DFT results

With PBEsol+U, we obtain for goethite (HFeO2) [Pnma] a magnetic moment per atom of 0.00 Bohr magnetons per atom.
Calculations on Ti3VB4 [Pm] (+3% biaxial strain in the (001) plane) with PET-MAD-S 1.6 (machine-learned potential) yield an elastic strain energy of 22.55 meV per atom and an average in-plane stress (σ<sub>xx</sub> + σ<sub>yy</sub>)/2 (tensile > 0) of 11.51 GPa.
With DFT (PBE), we obtain for ordered Mg<sub>0.6</sub>Zn<sub>0.4</sub>O [No. 166] a formation energy from the elements of -2.12 eV/atom.
With DFT (PBE), we obtain for WTiO<sub>5</sub> [No. 38] (under uniaxial strain of +3% in the [001] direction) a longest O bond length in the first coordination shell of 2.095 Å and a mean ε<sub>trans</sub> of -0.681 %.
With PBEsol+U, we obtain for FeF<sub>2</sub> [No. 136] (remark: not the ground state) a computed E<sub>g</sub> of 0.00 eV.
In experiments on unstrained NiSi (B31 (MnP type), Pnma), the density is 5.86 g/cm³. With DFT (PBEsol), we obtain for B20 NiSi [P213] (+2.4% uniaxial strain along [111]) a length of lattice vector a of 4.482 Å, a density of 6.407 g cm⁻³, a mean nearest-neighbor separation of 2.348 Å, a shortest Si–neighbor distance in the first coordination shell of 2.337 Å, a longest Si bond length in the first coordination shell of 2.444 Å and a mean ε<sub>trans</sub> of -0.773 %.
Experiment gives TlCl (Fm-3m) a density of 6.37 g/cm³ (NaCl structure). Experiment gives TlCl (Fm-3m) a = 6.3 Å (film). With DFT (PBEsol), we obtain for rock-salt TlCl a density of 6.318 g cm⁻³, a mean nearest-neighbor separation of 3.159 Å, a length of lattice vector a of 6.318 Å and an average distance from the Cl site to its 6 nearest neighbors of 3.159 Å.
Calculations on Al<sub>2</sub>Ba<sub>3</sub>Si<sub>2</sub> [No. 71] with DFT (r2SCAN) yield a formation energy from the elements of -0.46 eV/atom.
Calculations on InGaO3 [Pnma] with DFT (PBEsol) yield a density of 7.311 g cm⁻³, a mean nearest-neighbor separation of 2.016 Å, a length of lattice vector a of 5.348 Å, a unit cell dimension b of 7.674 Å, a length of lattice vector c of 5.147 Å and an average distance from the Ga site to its 6 nearest neighbors of 1.996 Å.
Calculations on AlTiBi<sub>2</sub>O<sub>6</sub> [No. 146] with SevenNet-l3i5 (machine-learned potential) (remark: without LO-TO splitting) yield a top zone-centre optical mode of 661 1/cm.
Calculations on Co<sub>3</sub>IrSi<sub>4</sub> [No. 146] with GFN1-xTB (tight binding) yield an elastic stiffness constant C<sub>44</sub> of 66.91 GPa.
Calculations on Hf<sub>2</sub>AlAuO<sub>6</sub> [No. 25] (under 5 GPa pressure) with DFT (PBEsol) (remark: doubtful) yield a V/N of 12.5 Å³/atom.
Calculations on ordered Hf<sub>0.25</sub>Zr<sub>0.75</sub>Si<sub>2</sub> [No. 38] with PET-OMAD-S (machine-learned potential) yield a formation energy from the elements of -0.74 eV/atom.
Calculations on Ni<sub>4</sub>PtPd<sub>2</sub>Fe [No. 99] with DFT (PBE) yield a V/N of 12.8 Å³/atom.
Calculations on Ga<sub>3</sub>MnLa<sub>8</sub> [No. 186] with DFT (PBE) yield a formation energy from the elements of -0.28 eV/atom.
With HSE06@PBE, we obtain for BeZn2S2Se [P3m1] a computed E<sub>g</sub> of 3.20 eV.
With DFT (PBE), we obtain for ordered GdSe0.5S0.5 [R-3m] a computed E<sub>g</sub> of 0.00 eV.
Calculations on AuCsF<sub>2</sub> [No. 166] with mBJ (remark: doubtful) yield a harmonic mean of the directional hole effective masses of 3.237 m0.
With DFT (LDA), we obtain for ordered Ga<sub>0.25</sub>Al<sub>0.75</sub>N [No. 8] (remark: doubtful: it includes the strain energy of another functional's geometry) a formation energy from the elements of -1.44 eV/atom.
With DFT (LDA), we obtain for Al<sub>2</sub>YLaO<sub>6</sub> [No. 164] a length of lattice vector a of 3.543 Å, a length of lattice vector c of 11.25 Å, a density of 5.132 g cm⁻³ and a mean nearest-neighbor separation of 1.930 Å.
With GFN1-xTB (tight binding), we obtain for a two-dimensional structure of WSSe (+0.8% in-plane biaxial strain) an elastic strain energy of 1.577 meV per atom and a mean normal membrane stress (tension positive) of 1.013 N/m.
Calculations on Ca<sub>2</sub>BaPAs [No. 99] with DFT (PBE) yield an elastic stiffness constant C<sub>33</sub> of 39.27 GPa, an elastic stiffness constant C<sub>44</sub> of 3.85 GPa, a ν<sub>H</sub> of 0.350, a longitudinal sound velocity v<sub>l</sub> (polycrystalline) of 3.710 km s⁻¹, a polycrystalline transverse sound velocity of 1.782 km s⁻¹ and an elastic Debye temperature θ<sub>D</sub> of 179.4 K.
With DFT (PBE), we obtain for ordered Sn<sub>0.2</sub>Si<sub>0.8</sub>C [No. 156] (biaxially strained by -2.4% in the (0001) plane) a lattice strain perpendicular to the (0001) planes of 0.584 %.
Calculations on W<sub>3</sub>NbS<sub>7</sub>Se [No. 156] (under uniaxial strain of -1% in the [1-100] direction) with GFN1-xTB (tight binding) yield a V/N of 17.0 Å³/atom.